compound  symmetry  measured  functional  theoretical band gap [eV]
triclinic HgGa2Te3S  No. 1  -  r2SCAN+rVV10  1.19
monoclinic Li3GaRh2O6  No. 12  -  r2SCAN meta-GGA  2.21
rhombohedral Th2H2SeS2  No. 166  -  HSE06 hybrid DFT  3.51
orthorhombic Sr2Pd2In  No. 43  -  r2SCAN meta-GGA  0.00
monoclinic TaW  No. 8  -  r2SCAN meta-GGA  0.00
cubic LaSc2O4  No. 227  -  HSE06 hybrid DFT  0.00
monoclinic SrLa2F8  No. 8  -  HSE06 hybrid DFT  9.01
tetragonal ScHfAu2  No. 123  -  r2SCAN meta-GGA  0.00
Mg3CdTe4  P-4m2  Mg3CdTe4 (alloy, F-43m): band gap 2.8 eV (film)  GW (G0W0@r2SCAN)  3.39
hexagonal LaPdBi  No. 194  LaPdBi (F-43m): band gap 0.05 eV (polycrystal, thermal activation of resistivity above room temperature)  HSE06 hybrid DFT  0.00
orthorhombic C6H2CaO4S  No. 57  -  HSE06 hybrid DFT  3.67
Li6TlNbO6  R-3m  -  HSE06 hybrid DFT  4.58
Cs2PCl6  Fm-3m  -  HSE06 hybrid DFT  0.65
tetragonal Cs2CaMgBi2  No. 115  -  HSE06 hybrid DFT  1.23
Sn2AsP  R-3m  -  HSE06 hybrid DFT  0.00
triclinic Sr3Ca3Ru4O14  No. 1  -  HSE06 hybrid DFT  0.94
TlFeIrO6  P312  -  HSE06 hybrid DFT  1.01
trigonal CsNaZn2P2  No. 164  -  HSE06 hybrid DFT  1.33
orthorhombic V3Cr2Ga3  No. 44  -  HSE06 hybrid DFT  0.00
tetragonal LaIrBN  No. 129  -  r2SCAN meta-GGA  0.00
tetragonal CuZn2AlSe4  No. 121  -  HSE06 hybrid DFT  2.24
Se2Br  C2/m  -  HSE06 hybrid DFT  1.28
monoclinic Ba6Se3SCl2  No. 12  -  HSE06 hybrid DFT  0.00
C12H10Cl2N2O4Pd  P-1  -  r2SCAN+rVV10  1.56